Calculated properties

Within rigid-ion Morse (force field), wurtzite MgO (-1.6% uniaxial strain along [1-100]) (remark: without LO-TO splitting) is found to have a top zone-centre optical mode of 615 cm⁻¹. In experiments on unstrained MgO (rocksalt, Fm-3m), the highest zone-centre phonon is 396.5 cm⁻¹ (single crystal, 295 K, infrared reflectance).
cubic La3InB (Pm-3m) (on the lattice of La3InC) was studied in DFT (PBE), where its calculated band-gap energy equals 0.00 eV.
tetragonal BaSrPb2O6 (P4/mmm) was studied in DFT (PBEsol), where its calculated density equals 7.910 g/cc, its mean nearest-neighbour (NN) spacing equals 2.297 Å, its lattice constant a equals 4.258 Å, its lattice parameter c equals 8.514 Å and its average distance from the Pb site to its 6 nearest neighbors equals 2.129 Å.
tetragonal TaWC2 (P4/mmm) was studied in r2SCAN meta-GGA, where its average volume per atom equals 10.7 A^3/atom.